Calculated properties

We ran PBEsol on CaFeO2 [P4/mmm] and found that its density is 4.678 g/cm³, its mean distance to the nearest neighbour is 2.038 Å, its lattice constant a is 3.788 Å, its lattice constant c is 3.164 Å and its mean distance from Ca to its 8 nearest neighbours is 2.468 Å. Experiment gives CaFeO2 (P4/mmm) a = 3.891, c = 3.354 Å (diffraction).

We ran PBE on ordered ZrMo₀.₅W₀.₅N₂ [P6̄m2, hexagonal] (m/n superlattice, m = 2, n = 2) and found that its density is 8.325 g/cm³, its mean distance to the nearest neighbour is 2.117 Å, its lattice constant a is 3.667 Å, its lattice constant c is 17.76 Å, its mean distance from W to its 5 nearest neighbours is 2.151 Å and its mean distance from Mo to its 5 nearest neighbours is 2.166 Å.

We ran PBE on rutile TiO2 [P42/mnm] and found that its density is 4.135 g/cm³, its mean distance to the nearest neighbour is 1.962 Å, its lattice constant a is 4.648 Å, its lattice constant c is 2.970 Å and its mean distance from Ti to its 6 nearest neighbours is 1.976 Å. Experiment gives it a density of 4.25 g/cm³ (rutile, synthetic) and a = 4.584, c = 2.953 Å (rutile).

When ordered In₀.₂₅Al₀.₇₅As₀.₅P₀.₅ [Pmm2, orthorhombic] (m/n superlattice, m = 2, n = 2) is calculated with r²SCAN, the density is 3.697 g/cm³, the mean distance to the nearest neighbour is 2.426 Å, the lattice constant a is 4.013 Å, the lattice constant b is 8.036 Å, the lattice constant c is 11.35 Å and the mean distance from As to its 4 nearest neighbours is 2.489 Å.

We ran r²SCAN on rutile HfO₂ [P4₂/mnm, tetragonal] and found that its density is 9.398 g/cm³, its mean distance to the nearest neighbour is 2.078 Å, its lattice constant a is 4.816 Å, its lattice constant c is 3.206 Å and its mean distance from Hf to its 6 nearest neighbours is 2.080 Å. Experimentally, HfO2 (phase not stated) has a density of 10.108 g/cm³ (X-ray diffraction).

We ran PBEsol on V₃Mn₃Pb₂ [P6̄m2, hexagonal] and found that its density is 10.24 g/cm³, its mean distance to the nearest neighbour is 2.520 Å, its lattice constant a is 5.680 Å, its lattice constant c is 4.250 Å and its mean distance from Pb to its 12 nearest neighbours is 2.846 Å.

When IrPd [Pmmm] (3 + 3 superlattice) is calculated with PBEsol, the density is 17.40 g/cm³, the mean distance to the nearest neighbour is 2.685 Å, the lattice constant a is 2.718 Å, the lattice constant b is 3.841 Å, the lattice constant c is 8.191 Å and the mean distance from Pd to its 12 nearest neighbours is 2.733 Å.

We ran r²SCAN on Ti₂W₂CN [Imm2, orthorhombic] and found that its density is 10.86 g/cm³, its mean distance to the nearest neighbour is 2.055 Å, its lattice constant a is 4.187 Å, its lattice constant b is 4.291 Å, its lattice constant c is 8.333 Å and its mean distance from W to its 3 nearest neighbours is 2.101 Å.